Calculated properties

| compound | space group | functional | volume [Å³/atom] | lab value |
|---|---|---|---|---|
| Ba$_6$IrPd$_2$ | Pnnm | DFT-r2SCAN | 44 | - |
| Sn3Se2I2 | C2/m | r2SCAN+rVV10 | 34 | - |
| MnInF4 | P-1 | r2SCAN+U | 13 | - |
| Sc$_4$CO$_3$ | Pm-3m | DFT-r2SCAN | 11 | - |
| Ca$_4$Pt | I4$_1$/amd | DFT-r2SCAN | 35 | - |
| Mn2TiSn | Fm-3m | DFT-r2SCAN | 16 | - |
| Hf2PdGa | Amm2 | DFT-r2SCAN | 18 | - |
| Sc$_6$IrAl$_5$ | Cmmm | DFT-r2SCAN | 19 | - |
| Zr$_2$BN | Cmcm | DFT-r2SCAN | 13 | - |
| Gd$_2$Ni$_7$ | R-3m | DFT-r2SCAN | 14 | volume 14.26 Å³/atom (diffraction) |
| Ca$_3$Pa$_2$PuP$_6$ | C2/m | DFT-r2SCAN | 24 | - |
| Sc$_2$Ni$_3$Zn$_4$ | Fmmm | DFT-r2SCAN | 14 | - |
| In$_2$HfI$_4$Br$_2$ | C2/m | r2SCAN+rVV10 | 36 | - |
| Rb$_6$PoO$_6$ | R-3 | DFT-r2SCAN | 21 | - |
| Mn$_4$Co$_2$GeSi | P-4m2 | DFT-r2SCAN | 12 | - |
| BaRhGe$_3$ | I4mm | DFT-r2SCAN | 21 | - |
| WRh$_5$Ga$_4$ | P4/mmm | DFT-r2SCAN | 14 | - |
| Ba$_3$PaPu$_2$O$_9$ | C2/m | DFT-r2SCAN | 17 | - |
| C12H12BrPS | P-1 | r2SCAN+rVV10 | 11 | - |
| Pb$_2$Cu(BO$_3$)$_2$ | P2$_1$/c | DFT-r2SCAN | 13 | - |
| Rb3TlNp2Te6 | C2/m | r2SCAN+rVV10 | 39 | - |
| Ba$_4$Ni | Pm-3m | DFT-r2SCAN | 51 | - |
| Hf$_2$Mn$_7$ | C2/m | DFT-r2SCAN | 15 | - |
| Ni2FeSe4 | C2/m | DFT-r2SCAN | 18 | - |
| WCl3 | P1 | r2SCAN+U+rVV10 | 23 | - |
| Ca$_4$Ta$_2$O$_9$ | P2$_1$/c | DFT-r2SCAN | 13 | - |
| Sr$_3$RhC$_4$ | C2/m | DFT-r2SCAN | 19 | - |
| Ca4MgAg5 | P4/mmm | DFT-r2SCAN | 24 | - |
| Ca2LaAgSe4 | P2/m | r2SCAN+rVV10 | 26 | - |
| Y$_2$Ir$_2$Al | C2/c | DFT-r2SCAN | 20 | - |
| Fe$_2$Ni$_3$Pd$_4$ | C2/m | DFT-r2SCAN | 13 | - |
| Sc$_6$Fe$_2$Ir | Immm | DFT-r2SCAN | 19 | - |